Calculated properties

We ran GGA-PBE on PrNi2C2 in Fddd and found that its mean atomic volume is 12.2 A^3/atom.

We ran SevenNet-0 (machine-learned potential) on CrB-type YSi in Cmcm, no. 63 and found that its mean atomic volume is 21.8 A^3/atom.

When HfMoZr2S8 in C2/m is calculated with GGA-PBE, the mean atomic volume is 22.4 A^3/atom.

When MgTi2O5 (Cmcm) at ambient pressure is measured, the volume is 11.37 Å³/atom (diffraction). When karrooite (MgTi2O5) in Cmcm (at 6 GPa) is calculated with rigid-ion Morse (force field), the mean atomic volume is 11.2 A^3/atom.

We ran PET-OMAD-S (machine-learned potential) on In2SbBi in R3m, no. 160 and found that its mean atomic volume is 36.2 A^3/atom.

When WVO4 in Pmma, no. 51 (under uniaxial strain of -1% in the [100] direction) is calculated with GGA-PBE, the mean atomic volume is 17.4 A^3/atom.

We ran LDA on Mg3Pb5Se2Te6 in Cm, no. 8 and found that its mean atomic volume is 31.9 A^3/atom.

When In3GaTe2S2 in P3m1, no. 156 is calculated with PET-MAD-S 1.6+D3(BJ) (machine-learned potential), the mean atomic volume is 29.4 A^3/atom.

We ran GGA-PBE on Ba3ZnP2O in P4/mmm, no. 123 and found that its mean atomic volume is 31.5 A^3/atom.

We ran GGA-PBE on MgAl in R-3m and found that its mean atomic volume is 19.5 A^3/atom.

We ran PET-OMAD-S (machine-learned potential) on InGa5N6 in Cm, no. 8 (biaxially strained by +4.5% in the (001) plane) and found that its mean atomic volume is 12.7 A^3/atom.

We ran GGA-PBE on TaNbSi2 in R-3m, no. 166 and found that its mean atomic volume is 17.1 A^3/atom.

We ran GGA-PBEsol on IrPdNi2Si2Ge2 in Pm (-0.75% biaxial strain in the (001) plane) and found that its mean atomic volume is 13.7 A^3/atom.

Experimentally, unstrained GaAs (F-43m) has a volume of 22.59 Å³/atom (diffraction). We ran PBE+D3(BJ) on GaAs (biaxially strained by -1.5% in the (001) plane) and found that its mean atomic volume is 22.8 A^3/atom.

When TiWO5 in Pmn2_1, no. 31 is calculated with GGA-PBE, the mean atomic volume is 13.5 A^3/atom.

We ran GGA-PBEsol on Sc4InGaN6 in Pm and found that its mean atomic volume is 11.1 A^3/atom.